Q: What does r²SCAN+rVV10 give for the (331) face of Ru2VGa (space group Fm-3m, cubic)?
A: The surface energy σ is 3.27 J/m2.

Task: estimate the r²SCAN result for interstitial H in Dy6Ni16Si7 (space group Fm-3m, cubic) (remark: 4f moments left out).
Answer: binding energy Eb of one inserted H atom 1.38 eV, V(host + one H atom) − V(host) -0.9 Å³ and Δμ_tot of the cell upon incorporation of a single H atom 0.00 μB

Q: What does r²SCAN give for K2CdSiO4 (space group I-4, tetragonal)?
A: The ε_elec from r2SCAN is 2.82.

Task: estimate the r²SCAN result for Er2NiBi2 (space group P-4m2, tetragonal).
Answer: average volume per atom 25.5 Å³ per atom

Task: estimate the r²SCAN+rVV10 result for HgZnO2 (space group R-3m).
Answer: density ρ 9.34 g/cm³, energy relative to competing phases 49 meV per atom and cohesive energy (E_coh) 3.04 eV per atom

Q: What does HSE give for ordered Cs0.75K0.25F (space group Pm-3m, cubic)?
A: The calculated lowest direct bandgap is 7.04 eV.

Q: What does r²SCAN give for LiBa2LuSi2 (space group P-4m2)?
A: The average volume per atom is 29.2 Å³ per atom.

Q: What does VASP (PBEsol) give for the Σ5(310) symmetric tilt grain boundary of Cu doped with Nb?
A: The energy of segregation is -1.38 eV per solute, the embrittling potency is -1.10 eV per solute, the segregation energy of the most weakly bound segregant is -1.38 eV and the grain boundary expansion is 0.994 Å.

Task: estimate the GGA-PBEsol result for Zn4Al (space group P-3m1).
Answer: formation energy from the elements 0.01 eV per atom

Q: What does r²SCAN give for a neutral Si-site vacancy in AlSiS3 (space group R-3, rhombohedral)?
A: The vacancy-induced change in total magnetic moment is 0.00 μB.

In experiments on Sr2In2O5 (Ima2), the volume is 15.46 Å³/atom (diffraction).
Task: estimate the r²SCAN result for brownmillerite Sr2In2O5 (space group Ima2).
Answer: average volume per atom 15.6 Å³ per atom

Q: What does r²SCAN+rVV10 give for Ca2Y6S7 (space group Fm-3m, cubic)?
A: The density ρ is 4.15 g/cm³, the energy relative to competing phases is 12 meV per atom, the cohesive energy (E_coh) is 5.66 eV per atom and the N(EF) is 0.22 per eV per atom.

Task: estimate the r²SCAN result for Pb2Zn(BO3)2 (space group R-3, rhombohedral).
Answer: mh* along the heaviest direction 2.98 m_0, VB1–VB2 splitting at the VBM 0.62 eV, minimum energy separation to the next conduction band for states near the CBM 1.16 eV, minimum splitting between the top two valence bands near the VBM 0.30 eV, magnitude of the exchange splitting of the conduction band edge 0.00 eV and abs(Ev↑ − Ev↓) 0.00 eV

Task: estimate the r²SCAN result for interstitial H in YPd4Al8 (space group I4/mmm, tetragonal).
Answer: binding energy Eb of one inserted H atom -0.27 eV, V(host + one H atom) − V(host) 1.8 Å³ and Δμ_tot of the cell upon incorporation of a single H atom 0.00 μB

Task: estimate the r²SCAN+U result for BaSrFe2O6 (space group P4/mmm, tetragonal).
Answer: lowest energy among non-FM spin configurations, referenced to FM 20 meV per magnetic atom

Q: What does r²SCAN give for Cs6Gd4O9 (space group P-3m1, trigonal)?
A: The magnetization M is 0.00 μB/atom.

Q: What does r²SCAN+rVV10 give for TiOBr2 (titanyl bromide) (space group C2/m, monoclinic)?
A: The calculated band gap is 1.64 eV.

Task: estimate the r²SCAN result for Rb2CaHf11N16 (space group P2_1/c, monoclinic).
Answer: density ρ 8.75 g/cm³, energy relative to competing phases 22 meV per atom and cohesive energy (E_coh) 6.73 eV per atom

Task: estimate the r²SCAN+rVV10 result for the (01-12) face of KH3F4 (space group R-3c, rhombohedral) (alternative slab cut) (remark: may be polar).
Answer: surface energy σ 1.36 J/m2

Q: What does r²SCAN+rVV10 give for BaAl4 (space group I4/mmm, tetragonal)?
A: The average volume per atom is 23.4 Å³ per atom.

Q: What does GGA-PBE give for AcIr2P (space group P6222)?
A: The average volume per atom is 19.8 Å³ per atom.

In the lab, SbPO4 (P21/m) shows a density of 4.45 g/cm³ (X-ray density).
Q: What does r²SCAN give for SbPO4 (antimony phosphate) (space group C2/c, monoclinic)?
A: The density ρ is 4.98 g/cm³, the energy relative to competing phases is 124 meV per atom and the cohesive energy (E_coh) is 4.78 eV per atom.

Task: estimate the r²SCAN+rVV10 result for TlLuS2 (space group R3m, rhombohedral).
Answer: formation energy from the elements -1.68 eV per atom

Q: What does r²SCAN give for TlPO3 (thallium metaphosphate) (space group P2_1/c, monoclinic)?
A: The density ρ is 5.74 g/cm³, the energy relative to competing phases is -102 meV per atom and the cohesive energy (E_coh) is 4.78 eV per atom.